Calculated properties

## orthorhombic BaPb₄Te₅ (space group Immm, No. 71)
PBEsol results
V/N: 35.1 Å3/atom

## monoclinic Zn₃SSe₂ (space group Cc, No. 9)
vdW-DF-cx results
electron effective mass: 0.12 m₀

## BaPdCuSb2 (space group P4/nmm), (100) surface, 7.0 Å film
r2SCAN results
mean nearest-neighbour (NN) spacing: 2.794 Å
z_max − z_min of the slab's atomic positions: 5.109 Å
shortest interatomic distance d_min: 2.582 Å

## Ga2Al3 (space group R-3m)
mBEEF results
average DOS within approximately ±0.4 eV of the Fermi level: 0.349 states/eV per atom

## rhombohedral CdAl₄P₄Se (space group R3m, No. 160), neutral aluminum-site vacancy (site 4 of 4), 40-atom cell, from the pure elements
rev-vdW-DF2 results
remark: doubtful: it includes the strain energy of another functional's geometry
E_f: 4.98 eV

## hexagonal Ti₃Ir₂Zn₃ (101̄0) surface (space group P6̄2m, No. 189), 12.0 Å film
PBEsol+DMFT results
calculated VBM–CBM gap: 0.00 eV

## monoclinic Sc₄AuSeS₂ (space group P2/m, No. 10), neutral scandium-site vacancy (next to 1 Au, 3 S and 2 Se), 32-atom cell
r2SCAN results
average DOS within approximately ±0.4 eV of the Fermi level: 0.540 states/eV per atom

## monoclinic Ga₃TeSeS (space group Cm, No. 8)
PBEsol+D3(BJ) results
orientationally averaged effective hole mass (harmonic average): 0.412 m₀

## monoclinic Co₃NiSe₇S (space group Cm, No. 8)
HSE06 results
remark: doubtful: it includes the strain energy of another functional's geometry
energy of mixing ΔE_mix (reference states: Co₃NiSe₈ and Co₃NiS₈, both in space group C2/m): 2.303 meV per atom

## rhombohedral La₂Rh₃Al (space group R3̄m, No. 166), neutral aluminum-on-rhodium antisite defect, 24-atom cell
HSE06 results
average DOS within approximately ±0.4 eV of the Fermi level: 0.418 states/eV per atom

## monoclinic VPd₂NiGe₂ (100) surface (space group P2₁/m, No. 11), 18.6 Å film
HSE06 results
calculated VBM–CBM gap: 0.00 eV

## monoclinic Zr₂S₃Se (space group C2/m, No. 12)
HSE06+D3 results
calculated lowest direct bandgap: 1.589 eV

## Sb4S3Te3 (space group P2/m)
MACE-MPA-0+D3(BJ) (machine-learned potential) results
modulus of rigidity (Hill average): 14.30 GPa
Hill Young's modulus E_H: 37.11 GPa
isotropic Poisson ratio (VRH): 0.297

## tetragonal YPtAg₂ (space group I4/mmm, No. 139), neutral silver-site vacancy, 36-atom cell, from the pure elements
HSE06 results
remark: doubtful: it includes the strain energy of another functional's geometry
E_f: 0.82 eV

## Ru₂CoCuAl₄, (110)-oriented slab, about 8 Å thick, with Ni for the outermost Al
PBEsol results
work function Φ: 5.05 eV

## tetragonal Li₄Ba₄BiSb₃ (space group I4mm, No. 107)
TPSSh results
calculated VBM–CBM gap: 0.71 eV

## orthorhombic FrTl₂F₇ (space group Cmmm, No. 65), neutral fluorine-site vacancy (2-fold site), 30-atom cell
HLE16 results
calculated largest energy gap near the Fermi level: 2.726 eV
calculated HOMO-LUMO energy gap ΔE_HL: 0.000 eV

## MgCdCuZn3O6 (space group P3)
PBEsol results
magnetic moment: 0.08 μB per atom

## monoclinic In₃Al₂P₄As (100) surface (space group C2, No. 5), 9.1 Å film
mTASK results
CBM depth below vacuum: 3.30 eV

## orthorhombic LaFeO₃
HSE06 results
average DOS within approximately ±0.4 eV of the Fermi level: 0.000 states/eV per atom
maximum site-projected spin moment: 4.188 μ_B
experiment: ordered moment = 4.6 μB (orthorhombic perovskite, for Fe)

## trigonal IrSn (space group P3̄m1, No. 164), substitutional zinc impurity at the tin site, 1 in 18
r2SCAN results
average DOS within approximately ±0.4 eV of the Fermi level: 0.433 states/eV per atom

## PbSnS3 (space group Pnma), (010) surface, 3.9 Å film
LDA results
remark: doubtful: it includes the strain energy of another functional's geometry
surface energy γ: 0.34 J m-2

## monoclinic BeZnCd₂SeTe₃ (space group Cm, No. 8)
r2SCAN results
calculated VBM–CBM gap: 1.31 eV

## tetragonal CrNi₃ (space group P4/mmm, No. 123), neutral chromium-on-nickel antisite defect (next to 12 Ni), 36-atom cell
r2SCAN results
remark: doubtful
mean radial displacement of the defect's first coordination shell (positive outward): -0.019 Å
maximum displacement of a host atom from its unrelaxed position: 0.066 Å

## tetragonal MgLa₂Y (space group I4̄m2, No. 119)
r2SCAN results
formation energy from the elements: 0.01 eV/atom

## tetragonal CePd₂Si₂ (space group I4/mmm, No. 139)
r2SCAN results
average DOS within approximately ±0.2 eV of the Fermi level: 0.768 states/eV per atom
spin polarisation near the Fermi level: 31.98 %
maximum site-projected spin moment: 0.733 μ_B
experiment: ordered moment = 0.62 μB (for Ce)

## cubic K₂Pt (space group Fm3̄m, No. 225)
vdW-DF3-opt1 results
remark: doubtful: it includes the strain energy of another functional's geometry
formation energy from the elements: 0.02 eV/atom

## trigonal Y₃ZnGa₃Ge₂ (space group P31m, No. 157), neutral yttrium-site vacancy, 27-atom cell, from the pure elements
PBEsol results
E_f: 2.56 eV

## trigonal Y₃Pd₂Zn (space group P3̄m1, No. 164)
PBEsol results
bulk modulus K: 88 GPa

## orthorhombic NiO₂F (110) surface (space group C222₁, No. 20), 11.9 Å film
HSE06 results
maximum site-projected spin moment: 1.630 μ_B

## orthorhombic Li₂TaNbO₆ (space group Pmm2, No. 25), substitutional fluorine impurity at the oxygen site (next to 1 Nb), 1 in 18
PBEsol results
unit cell dimension a: 3.942 Å
lattice constant b: 7.858 Å
c lattice constant: 4.011 Å
mean distance between the dopant and the closest atom: 2.075 Å
volume change per atom: 0.623 %

## half-Heusler DyPtSb (110) surface, 4.6 Å film
WC results
remark: doubtful: the cells may be in different spin or electronic states, so their differences needn't come from the stated change
average DOS within approximately ±0.2 eV of the Fermi level: 0.298 states/eV per atom
spin polarisation near the Fermi level: 38.44 %
maximum site-projected spin moment: 5.103 μ_B